Experimentally, Ba2V2O7 (P-1) has a band gap of 3.09 eV (powder, UV-visible absorption edge). When triclinic barium divanadate in P1̄, triclinic is calculated with HSE06, the calculated band gap E_g is 5.24 eV.
When 2H-copper scandium oxide is calculated with r2SCAN, the shear elastic modulus is 49 GPa and the modulus of elasticity is 133 GPa.
We ran r2SCAN on FeB-type manganese monoboride in Pnma, orthorhombic and found that its weighted surface energy of the Wulff shape is 2.75 J m-2, its largest {hkl} Wulff area fraction is 30 %, its Wulff shape flatness is 1.05, its elongation of the equilibrium crystal shape is 1.05, its sphericity (Wulff construction) is 0.94 and its 5 nm particle formation energy is -0.285 eV per atom.
We ran r2SCAN on the (001) tetragonal Zr₃O₄S₂ surface in I4/mmm, tetragonal and found that its surface energy γ is 0.47 J m-2.